Crystal & Symmetry & System & experiment & Theory & Remark & V/N [Å3/atom] \\
\hline
HfZr3O8 & I-42m & - & - & GGA-PBE & - & 11.5 \\
Pd3Pb2Se2 & R-3m & - & - & r²SCAN & - & 21.8 \\
Cd4SeSTe2 & Pm & +1.2% biaxial strain in the (001) plane & - & PET-OMat-S (machine-learned potential) & - & 32.4 \\
trigonal GST-147 & - & - & - & DFT-LDA & - & 30.3 \\
K₃VF₇ & P4/mbm & - & - & PBE+U & - & 16.9 \\
CsLiI2 & P-3m1 & - & - & GGA-PBE & - & 41.2 \\
Ni4GeSi3 & Pm & -1% biaxial strain in the (001) plane & - & GGA-PBEsol & - & 12.0 \\
Zn2As2O7 & C2/m & - & Zn2As2O7 (C2/c): volume = 12.13 Å³/atom (240 K, diffraction) & GGA-PBE & - & 12.5 \\
Al₂AsSb & R3m & - & - & GGA-PBE & - & 26.7 \\
MoWS₃Te & P3m1 & - & - & PBE+D3(BJ) & - & 18.8 \\
M'-lutetium tantalate & P2/c & - & volume = 11.92 Å³/atom (diffraction) & MACE-MPA-0 (machine-learned potential) & doubtful: it relaxed to a cell whose proportions differ from the given one's by over 8% & 12.6 \\
Ni3VAsO8 & C2/m & - & - & PBE+U & - & 11.0 \\